DFT results

Task: estimate the GGA-PBEsol result for a (001) film of BaSi (about 10 Å thick).
Answer: length of lattice vector a 4.975 Å, b lattice parameter 11.95 Å, average nearest-neighbor distance 2.873 Å and geometric thickness (center to center of the outermost atoms) 8.851 Å

Task: estimate the GGA-PBEsol result for monoclinic indium gallium aluminum phosphide InGa₂AlP₄ [C2, no. 5].
Answer: calculated VBM–CBM gap 1.05 eV

Q: What does GGA-PBEsol give for a neutral phosphorus self-interstitial in triclinic AlGa₃PAs₂Sb [P1, no. 1] (relative to the pure elements, supercell of 32 atoms)?
A: The formation enthalpy is 2.35 eV.

Q: What does GGA-PBEsol give for the (100) surface of orthorhombic HfW intermetallic [Cmmm, no. 65] (slab thickness = 8.3 Å)?
A: The average DOS within approximately ±0.2 eV of the Fermi level is 1.229 states/eV per atom.

Task: estimate the PW91 result for F substituting for O (site 2 of 2) in KIr4O8 [I4/m] (12.5% F).
Answer: average DOS within approximately ±0.4 eV of the Fermi level 0.453 states/eV per atom

Task: estimate the GGA-PBE result for a neutral Al vacancy (next to 1 As and 3 Sb) in Al2Ga2AsPSb2 [Pm] (32-atom cell).
Answer: mean radial shift ⟨Δr⟩ of the defect's first neighbours (negative if inward) -0.381 Å and greatest distance moved by any host atom 0.504 Å

Task: estimate the PBE+D3(BJ) result for the (100) surface of GeSiN2O [P21] (19.2 Å film) (remark: doubtful: it includes the strain energy of another functional's geometry).
Answer: surface energy σ 1.88 J m-2

Q: What does vdW-DF-C09 give for an isolated sheet of Bi₃Sb₃Se₄Te₅ (remark: doubtful)?
A: The electron affinity χ is 4.39 eV.

When NiSi2 (Fm-3m) is measured, a = 5.406 Å (cubic).
Task: estimate the GGA-PBEsol result for NiSi2 [Fm-3m].
Answer: length of lattice vector a 5.390 Å

Experimentally, EuO (Fm-3m) has a work function of 2 eV.
Task: estimate the GGA-PBEsol result for a cubic europium monoxide(110) slab [Fm-3m, no. 225] (slab thickness = 7.0 Å).
Answer: WF 2.39 eV

Q: What does GGA-PBE give for a tetragonal lithium manganese arsenide LiMnAs(100) slab [P4/nmm, no. 129] (slab thickness = 9.6 Å) (remark: not the ground state; doubtful: it includes the strain energy of another functional's geometry)?
A: The surface energy σ is 0.68 J m-2.

Q: What does LDA give for arsenic-site sulfur in rhombohedral B₂AsSb [R3m, no. 160] (14.3% S substitution)?
A: The length of lattice vector a is 3.512 Å, the c-axis lattice parameter is 17.19 Å, the average distance from the impurity site to the 4 nearest atoms is 2.056 Å and the ΔV/V (per-atom volumes) is -0.882 %.

As measured, TiO2 (P42/mnm) has a volume of 10.39 Å³/atom (300 K, diffraction).
Q: What does SevenNet-0 (machine-learned potential) give for hexagonal titanium dioxide [P6₂22, no. 180]?
A: The volume per atom is 20.1 Å3/atom.

Q: What does MACE-MPA-0 (machine-learned potential) give for orthorhombic ordered InP₀.₂₅Sb₀.₇₅ [Amm2, no. 38]?
A: The volume per atom is 33.6 Å3/atom.

Q: What does PET-OMat-S+D3(BJ) (machine-learned potential) give for an isolated sheet of hexagonal ordered In₀.₅Ga₀.₅Se [P6₃mc, no. 186] (1L)?
A: The cleavage energy Ecl is 0.30 J m-2.

Task: estimate the BLYP result for a rhombohedral Si₂CGe(11-20) slab [R3m, no. 160] (slab thickness = 10.1 Å).
Answer: WF 4.16 eV

Task: estimate the AM05 result for hexagonal titanium mercury lead carbide Ti₄HgPbC₂ [P-6m2, no. 187].
Answer: average DOS within approximately ±0.4 eV of the Fermi level 0.510 states/eV per atom

Q: What does SevenNet-0+D3(BJ) (machine-learned potential) give for a neutral vacancy on the silicon sublattice in stishovite (silica) [P4₂/mnm, no. 136] (24-atom supercell at +1.2% equibiaxial strain parallel to (001), Si-rich growth conditions)?
A: The formation enthalpy is 15.21 eV.

Q: What does GGA-PBEsol give for the (11-20) surface of Au2CuSn3 [R-3c] (3.7 Å film)?
A: The surface energy σ is 0.64 J m-2.

Q: What does PET-OMat-S (machine-learned potential) give for aluminum-site cadmium (site 2 of 4) in trigonal IrAl intermetallic [P3m1, no. 156] (-3% (0001) epitaxial strain, dopant fraction 1/16)?
A: The substitutional energy is 2.35 eV.

Task: estimate the r2SCAN+rVV10 result for an isolated sheet of monoclinic Sn₂PtS₃Se₃ [Cm, no. 8] (1L) (remark: doubtful).
Answer: VBM depth below vacuum 5.94 eV

Task: estimate the LDA result for Sb substituting for Ge (next to 2 Ge and 2 Si) in Ge2Si3 [P-1] (1 in 16).
Answer: calculated ε(lowest unoccupied) − ε(highest occupied) 0.000 eV

Q: What does GGA-PBE give for a (001) film of Ag2In5 (about 7 Å thick ({210} on the underlying cubic axes))?
A: The calculated VBM–CBM gap is 0.00 eV.

Task: estimate the SevenNet-l3i5 (machine-learned potential) result for aluminum-site gallium in rhombohedral ruthenium aluminide [R-3m, no. 166] (-1.5% (111) epitaxial strain, dopant fraction 1/16).
Answer: substitutional energy 0.83 eV